First-principles data

With MACE-MPA-0 (machine-learned potential), we obtain for BiMg3PAs2 (space group P-6m2, hexagonal) an elastic constant C44 of 4.55 GPa, a Poisson's ratio (Hill average) of 0.390, a longitudinal speed of sound in a polycrystal of 3.896 km/s, a transverse speed of sound in a polycrystal of 1.655 km/s and an elastic Debye temperature of 179.6 K.
Calculations on Na2HCl (space group P4/mbm, tetragonal) with GGA-PBE yield an elastic constant C44 of -3.17 GPa.
Calculations on TiYAl2O6 (space group P4/mmm) with MACE-MPA-0 (machine-learned potential) yield an elastic constant C44 of 75.53 GPa.
Calculations on AlIn5P6 (space group P3m1, trigonal) with PET-OMat-S (machine-learned potential) yield an elastic constant C44 of 29.08 GPa.
Calculations on Al4NiRhIr2 (space group P4mm, tetragonal) with SevenNet-0 (machine-learned potential) yield an elastic constant C44 of 55.17 GPa.
Calculations on Al2AsSb (space group P3m1) with LDA+SOC yield an elastic constant C44 of 26.66 GPa, a Poisson's ratio (Hill average) of 0.277, a Vickers hardness (empirical estimate) of 5.035 GPa, a longitudinal speed of sound in a polycrystal of 5.122 km/s, a transverse speed of sound in a polycrystal of 2.846 km/s and an elastic Debye temperature of 321.6 K.
With SevenNet-l3i5 (machine-learned potential), we obtain for CdPbSSe (space group R3m, rhombohedral) an elastic constant C44 of 20.25 GPa, a Poisson's ratio (Hill average) of 0.324, a longitudinal speed of sound in a polycrystal of 3.191 km/s, a transverse speed of sound in a polycrystal of 1.628 km/s and an elastic Debye temperature of 184.9 K.
With MACE-MPA-0 (machine-learned potential), we obtain for Na2BiAsSnS6 (space group P3, trigonal) an elastic constant C44 of 4.05 GPa, a Poisson's ratio (Hill average) of 0.337, a longitudinal speed of sound in a polycrystal of 3.182 km/s, a transverse speed of sound in a polycrystal of 1.579 km/s and an elastic Debye temperature of 181.2 K.
With EAM (force field), we obtain for Pt3Pd2 (space group R-3m, rhombohedral) an elastic constant C44 of 55.30 GPa.
With PET-OMAD-S (machine-learned potential), we obtain for SnSi13 (space group R3, rhombohedral) an elastic constant C44 of 41.09 GPa, a Poisson's ratio (Hill average) of 0.267, a Vickers hardness (empirical estimate) of 6.887 GPa, a longitudinal speed of sound in a polycrystal of 7.221 km/s, a transverse speed of sound in a polycrystal of 4.070 km/s and an elastic Debye temperature of 489.8 K.
With PET-OMat-S (machine-learned potential), we obtain for Pt6FeMn (space group P4/mmm, tetragonal) an elastic constant C44 of 102.0 GPa, a Poisson's ratio (Hill average) of 0.324, a longitudinal speed of sound in a polycrystal of 4.098 km/s, a transverse speed of sound in a polycrystal of 2.091 km/s and an elastic Debye temperature of 282.7 K.
Calculations on TiW2GeSi5 (space group I4mm, tetragonal) with PET-MAD-S 1.6 (machine-learned potential) yield an elastic constant C44 of 173.4 GPa, a Poisson's ratio (Hill average) of 0.173, a longitudinal speed of sound in a polycrystal of 6.517 km/s, a transverse speed of sound in a polycrystal of 4.096 km/s and an elastic Debye temperature of 560.3 K.
Calculations on wurtzite CdO with DFT-LDA yield an elastic constant C44 of 16.47 GPa, a Poisson's ratio (Hill average) of 0.435, a longitudinal speed of sound in a polycrystal of 4.400 km/s, a transverse speed of sound in a polycrystal of 1.490 km/s and an elastic Debye temperature of 201.0 K. In the lab, CdO (cubic, Fm-3m) shows a Debye temperature of 415 K.
With DFT-LDA, we obtain for GeSSe (space group P3m1, trigonal) an elastic constant C44 of 11.47 GPa.
With PET-OMat-S (machine-learned potential), we obtain for Ta2TiCN2 (space group P-3m1, trigonal) an elastic constant C44 of 163.8 GPa, a Poisson's ratio (Hill average) of 0.303, a longitudinal speed of sound in a polycrystal of 6.223 km/s, a transverse speed of sound in a polycrystal of 3.307 km/s and an elastic Debye temperature of 501.1 K.
With MACE-MPA-0 (machine-learned potential), we obtain for Al2InN3 (space group P3m1, trigonal) an elastic constant C44 of 71.19 GPa, a Poisson's ratio (Hill average) of 0.289, a Vickers hardness (empirical estimate) of 13.14 GPa, a longitudinal speed of sound in a polycrystal of 7.837 km/s, a transverse speed of sound in a polycrystal of 4.271 km/s and an elastic Debye temperature of 615.6 K.
With SevenNet-0+D3(BJ) (machine-learned potential), we obtain for wurtzite CdTe (space group P63mc) an elastic constant C44 of 7.33 GPa, a Poisson's ratio (Hill average) of 0.403, a longitudinal speed of sound in a polycrystal of 2.981 km/s, a transverse speed of sound in a polycrystal of 1.199 km/s and an elastic Debye temperature of 123.8 K. Measurements on CdTe (F-43m) find a Poisson's ratio of 0.4. Measurements on CdTe (zinc blende, F-43m) find a Debye temperature of 163 K (from elastic constants). Measurements on CdTe (zincblende, F-43m) find a longitudinal speed of sound of 3.35 km/s and a transverse speed of sound of 1.7 km/s (300 K).
Calculations on cubic PbTiO3 (space group Pm-3m) with r²SCAN yield an elastic constant C44 of 109.4 GPa, a Poisson's ratio (Hill average) of 0.270, a longitudinal speed of sound in a polycrystal of 6.392 km/s, a transverse speed of sound in a polycrystal of 3.587 km/s and an elastic Debye temperature of 517.3 K. When it is measured, the C44 is 62 GPa (cubic paraelectric, 783 K). When PbTiO3 (phase not stated) is measured, the Poisson's ratio is 0.2 (approximate, ceramic with PbTiO3 main phase). When PbTiO3 (P4mm) is measured, the Debye temperature is 337 K (polycrystal, calorimetric, specific heat).
With r2SCAN+rVV10, we obtain for L12 Ru3Nb an elastic constant C44 of 182.9 GPa, a Poisson's ratio (Hill average) of 0.292, a longitudinal speed of sound in a polycrystal of 6.547 km/s, a transverse speed of sound in a polycrystal of 3.548 km/s and an elastic Debye temperature of 482.7 K.
Calculations on In3PAs2 (space group I-4m2, tetragonal) with GGA-PBE yield an elastic constant C44 of 35.19 GPa, a Poisson's ratio (Hill average) of 0.280, a Vickers hardness (empirical estimate) of 4.042 GPa, a longitudinal speed of sound in a polycrystal of 4.143 km/s, a transverse speed of sound in a polycrystal of 2.292 km/s and an elastic Debye temperature of 248.8 K.
Calculations on ZnBeS2 (space group P3m1, trigonal) with MACE-MPA-0 (machine-learned potential) yield an elastic constant C44 of 32.15 GPa.
With PET-OMat-S (machine-learned potential), we obtain for Pt3Co3Fe2 (space group P-4m2, tetragonal) an elastic constant C44 of 147.4 GPa, a Poisson's ratio (Hill average) of 0.103, a longitudinal speed of sound in a polycrystal of 4.071 km/s, a transverse speed of sound in a polycrystal of 2.707 km/s and an elastic Debye temperature of 378.2 K.
Calculations on Ge2Si3C3Sn2 (space group P3m1, trigonal) with MACE-MPA-0 (machine-learned potential) yield an elastic constant C44 of 29.31 GPa, a Poisson's ratio (Hill average) of 0.343, a Vickers hardness (empirical estimate) of 5.479 GPa, a longitudinal speed of sound in a polycrystal of 5.579 km/s, a transverse speed of sound in a polycrystal of 2.729 km/s and an elastic Debye temperature of 353.9 K.
Calculations on NbTaAgNaO6 (space group R3, rhombohedral) with MACE-MPA-0 (machine-learned potential) yield an elastic constant C44 of 16.58 GPa, a Poisson's ratio (Hill average) of 0.334, a longitudinal speed of sound in a polycrystal of 4.387 km/s, a transverse speed of sound in a polycrystal of 2.191 km/s and an elastic Debye temperature of 305.0 K.